Simulation summary

Cs2HfBr5I (space group I4mm) / DSH / theoretical E_gap: 5.06 eV
LaCoO3 (space group Pnma) / HISS / theoretical E_gap: 3.63 eV; vs observed: LaCoO3 (R-3c): band gap 0.3 eV (at an unstated temperature, by optical conductivity)
BaIrNiCu (space group R3m), (11-20) face, 4.2 Å film / HISS / theoretical E_gap: 0.00 eV
Ta3Al (space group Cmcm), (010) face, 14.2 Å film / HISS+SOC / theoretical E_gap: 0.00 eV; vs observed: bulk Ta3Al (phase not stated): band gap 0 eV (metallic, no gap)
Ca3ZrPd4 (space group P4/mmm), (110) face, 4.8 Å film / HSE06 / theoretical E_gap: 0.00 eV
Pd2In (space group Pnma) / PBEsol+DMFT / theoretical E_gap: 0.00 eV
Ca4GeTe5 (space group I4) / HSE06 / theoretical E_gap: 2.47 eV
Cu5In (space group P-62m), (10-10) face, 4.0 Å film / GGA-PBEsol / theoretical E_gap: 0.00 eV
β-RbCrCl3, (100) face, 12.0 Å film / HISS (remark: not the ground state) / theoretical E_gap: 4.33 eV
MnCo4Ge6 (space group I-42m) / HISS / theoretical E_gap: 0.00 eV
Mg2CdSe3 (space group Cc), (010) surface, 12.7 Å film / LDA / theoretical E_gap: 2.12 eV
Nb8Pt (space group I4/mmm) / HSEsol / theoretical E_gap: 0.00 eV
ScZrSe, (101) surface slab, about 10 Å thick (on the ordered crystal's own axes), with Y for the outermost Sc / r²SCAN / theoretical E_gap: 0.00 eV
WSTe (space group Imm2), ultrathin sheet, 2 layers / HSE06+D3(BJ) / theoretical E_gap: 1.51 eV
BaPdO3 (space group P63mc) / MGGAC / theoretical E_gap: 2.24 eV
BeZn2STe2 (space group P63mc), (10-10) face, 3.5 Å film / HSE06 / theoretical E_gap: 2.94 eV
TiHf2S6 (space group P-31m), ultrathin sheet, 2 layers / rev-vdW-DF2 / theoretical E_gap: 0.61 eV
MgYAu2 (space group P4/mmm), (110) face, 7.2 Å film / WC / theoretical E_gap: 0.00 eV
CrPO5 (space group P4/n), ultrathin sheet, 2 layers / HISS / theoretical E_gap: 4.36 eV
Sr2GeO4 (space group I4/mmm) / LDA / theoretical E_gap: 2.82 eV
Ta6RhSb (space group P-4m2) / HSE06 / theoretical E_gap: 0.00 eV
Ba2AuO2I (space group R-3m) / HSE06 / theoretical E_gap: 3.46 eV
Sc5AuAl4 (space group P4/mmm), (110) face, 7.1 Å film / HSEsol / theoretical E_gap: 0.00 eV
NiCu (space group Pnma), (100) face, 7.0 Å film / HSE06 / theoretical E_gap: 0.00 eV
Sn2Si3C2Ge3 (space group I-4m2), (100) surface, 3.7 Å film / HSE06 / theoretical E_gap: 0.00 eV
ScHfIr2 (space group I4/mmm), (100) surface, 6.6 Å film / BEEF-vdW / theoretical E_gap: 0.00 eV
HfFe5 (space group F-43m) / PBEsol+DMFT / theoretical E_gap: 0.00 eV
In2Al2PAs3 (space group P3m1), (11-20) face, 6.2 Å film / HSE06 / theoretical E_gap: 1.69 eV
Ga2Al3 (space group R-3m), (10-11) surface, 10.0 Å film / HSE06 / theoretical E_gap: 0.00 eV
AuGaSe2 (space group P42/m), (101) face, 17.6 Å film / LDA / theoretical E_gap: 1.94 eV
AuCuF6 (space group P21/c), (010) face, 8.3 Å film / LDA / theoretical E_gap: 0.00 eV
Ir3Co (space group P-6m2), (11-20) face, 4.0 Å film / HSE06 / theoretical E_gap: 0.00 eV